[r²SCAN] Ag5Cd [C2/m]: V/N = 17.8 A^3/atom
[GGA-PBEsol] TaRu3Si2 [P4/mmm, tetragonal]: V/N = 13.3 A^3/atom
[MACE-MPA-0 (machine-learned potential)] Sc3O [R-3c, rhombohedral]: V/N = 17.8 A^3/atom
[r²SCAN] RbCO [Fmmm, orthorhombic]: V/N = 18.5 A^3/atom
[r²SCAN] Cs4CuAg3O4 [Fmm2, orthorhombic]: V/N = 26.5 A^3/atom
[MACE-MPA-0 (machine-learned potential)] TaNb2Mo7W [Cm, monoclinic]: V/N = 16.4 A^3/atom
[r²SCAN] Ba2Sc2O2Te3 [C2/m, monoclinic]: V/N = 27.0 A^3/atom
[r²SCAN+D3(BJ)] magnesium titanium trioxide [P-1, triclinic]: V/N = 14.0 A^3/atom; vs lab value: MgTiO3 (R-3): volume = 10.25 Å³/atom (diffraction)